Computed values

crystal  space group  system  functional  remark  result  expt.
HfTiRu2  Fm-3m  -  r2SCAN  -  density of states within about 0.2 eV of the Fermi level 0.190 states/eV per atom  -
Mo2ZrC  Cmmm, orthorhombic  with the lattice vectors of ZrTa2C  PBEsol  -  density of states within about 0.2 eV of the Fermi level 0.949 states/eV per atom; mean Fermi velocity 3.137 10⁵ m/s; Drude plasma energy (mean over directions) 4.537 eV; resistivity times mean free path, ρλ (mean over directions) 9.001 10⁻¹⁶ Ω m²  -
LuMnNO  P4/mmm  -  LDA  not the ground state  density of states within about 0.2 eV of the Fermi level 0.257 states/eV per atom; mean Fermi velocity 4.801 10⁵ m/s; spin polarisation near the Fermi level -11.83 %; largest spin moment on one atom 3.977 μB  -
Zn3Ni2Sr  P6/mmm, hexagonal  -  BLYP  -  density of states within about 0.2 eV of the Fermi level 0.544 states/eV per atom  -
RhIr2Fe  I-4m2, tetragonal  -  PBEsol+SOC  -  density of states within about 0.2 eV of the Fermi level 1.056 states/eV per atom; largest spin moment on one atom 2.646 μB; largest orbital moment on one atom, in size 0.099 μB  -
Ag4PdSc  F-43m, cubic  -  PBEsol  -  density of states within about 0.2 eV of the Fermi level 0.680 states/eV per atom; shear modulus (Hill average) 36.68 GPa; Young's modulus (Hill average) 99.86 GPa; elastic constant C11 169.9 GPa; elastic constant C12 94.72 GPa; elastic constant C44 36.09 GPa  -
Pt5GaP  P4/mmm  -  HSEsol  -  density of states within about 0.2 eV of the Fermi level 0.104 states/eV per atom  -
OsOBr2  Immm, orthorhombic  -  HSE06+D3(BJ)  -  density of states within about 0.2 eV of the Fermi level 0.176 states/eV per atom; mean Fermi velocity 10.12 10⁵ m/s  -
Ge3Si2C  I-4m2  +0.5% biaxial strain in the (001) plane  LDA  -  density of states within about 0.2 eV of the Fermi level 0.039 states/eV per atom  -
MgNiCuZn  F-43m  at 10 GPa  WC  -  density of states within about 0.2 eV of the Fermi level 0.388 states/eV per atom; mean Fermi velocity 8.219 10⁵ m/s  -
A15 Ta3Sb  -  -  PBEsol  -  density of states within about 0.2 eV of the Fermi level 0.405 states/eV per atom  -
LaCa2O3  P-3m1, trigonal  -  PBEsol  -  density of states within about 0.2 eV of the Fermi level 0.218 states/eV per atom; shear modulus (Hill average) 73.99 GPa; Young's modulus (Hill average) 184.0 GPa; elastic constant C11 208.0 GPa; elastic constant C12 62.44 GPa; elastic constant C13 79.70 GPa  -
Ir (iridium)  -  biaxial ε∥ = -0.8%, (111) plane  LDA  -  density of states within about 0.2 eV of the Fermi level 0.917 states/eV per atom; mean Fermi velocity 7.878 10⁵ m/s; Drude plasma energy (mean over directions) 10.76 eV; Drude plasma energy (in the basal plane) 10.75 eV; Drude plasma energy (along c) 10.79 eV; resistivity times mean free path, ρλ (mean over directions) 3.677 10⁻¹⁶ Ω m²  Ir (Fm-3m): product of resistivity and mean free path = 3.8 10⁻¹⁶ Ω m² (film, 295 K, by Fuchs' model, Fuchs-Sondheimer fit of resistivity against thickness)
AgPdTi2  Fm-3m, cubic  with the lattice vectors of Sc2PdAg  optB86b-vdW  -  density of states within about 0.2 eV of the Fermi level 1.525 states/eV per atom; mean Fermi velocity 2.129 10⁵ m/s; spin polarisation near the Fermi level 34.36 %; largest spin moment on one atom 0.749 μB  -
TaO (tantalum monoxide)  R-3m, rhombohedral  at 4 gigapascals  PBEsol+SOC  -  density of states within about 0.2 eV of the Fermi level 0.427 states/eV per atom; mean Fermi velocity 7.511 10⁵ m/s  -
NiTi3N  Cmcm, orthorhombic  with the lattice vectors of Zr3NiN  r2SCAN  -  density of states within about 0.2 eV of the Fermi level 0.816 states/eV per atom  -
GaIr2Ta  P4/mmm, tetragonal  -  WC  -  density of states within about 0.2 eV of the Fermi level 0.390 states/eV per atom; mean Fermi velocity 7.531 10⁵ m/s  -
CuAl  P6/mmm, hexagonal  +2.4% strain applied along the [1-100] axis  r2SCAN  -  density of states within about 0.2 eV of the Fermi level 0.284 states/eV per atom; uniaxial stress, positive in tension 3.253 GPa  -
InV4SiC2  P-6m2, hexagonal  -  r2SCAN  -  density of states within about 0.2 eV of the Fermi level 0.597 states/eV per atom  -
W3SSe5  P3m1, trigonal  with the lattice vectors of Zr3SSe5  optB88-vdW  -  density of states within about 0.2 eV of the Fermi level 0.680 states/eV per atom  -
Ta2Nb2CN3  P3m1, trigonal  with the lattice vectors of Nb2Mo2CN3  r2SCAN  -  density of states within about 0.2 eV of the Fermi level 0.460 states/eV per atom  -
TiNbMoZn  P4mm  -  r²SCAN+rVV10  -  density of states within about 0.2 eV of the Fermi level 0.817 states/eV per atom; mean Fermi velocity 2.926 10⁵ m/s  -
La2Pd2Ge  Immm  -  WC  -  density of states within about 0.2 eV of the Fermi level 0.385 states/eV per atom  -
Fe4Y2Si3Ge  Amm2, orthorhombic  biaxial ε∥ = +1.2%, (001) plane  PBEsol  -  density of states within about 0.2 eV of the Fermi level 0.875 states/eV per atom; energy relative to the unstrained cell 2.940 meV/atom; mean in-plane stress, positive in tension 2.900 GPa  -